Simulation summary

1. Ga2In8As3PSb6 [Pm]: r²SCAN average volume per atom 31.0 Å3/atom
2. monoclinic Mg$_4$Zr$_2$Ag$_3$AuGa$_4$ [Pm]: GGA-PBEsol average volume per atom 18.7 Å3/atom
3. monoclinic Ba$_2$Sc$_2$O$_2$Te$_3$ [C2/m]: GGA-PBEsol average volume per atom 25.8 Å3/atom
4. TiCl2 [C2/m]: HSE06+D3 average volume per atom 19.9 Å3/atom
5. trigonal Hf$_2$NbIr$_9$ [P$\bar{3}$m1]: AM05 average volume per atom 14.8 Å3/atom
6. monoclinic NbW$_3$CoNi$_3$Ge$_4$ [Pm]: GGA-PBEsol average volume per atom 13.4 Å3/atom
7. monoclinic FePt [C2/m]: r²SCAN average volume per atom 14.0 Å3/atom; vs experiment: FePt (P4/mmm): volume 13.70 Å³/atom (diffraction)
8. LaCoO3 [Pnma]: GGA-PBEsol average volume per atom 10.8 Å3/atom; vs experiment: LaCoO3 (Pm-3m): volume 11.15 Å³/atom (diffraction)
9. Y6TaNbO14 [C2]: OFR2 average volume per atom 13.1 Å3/atom
10. Ti3AlCu12 [Fmm2]: GGA-PBEsol average volume per atom 12.3 Å3/atom
11. monoclinic NiCu$_2$Sn$_4$ [C2/m]: r2SCAN+rVV10 average volume per atom 18.7 Å3/atom
12. Cs3SbTe3 [R3m]: HSE average volume per atom 49.3 Å3/atom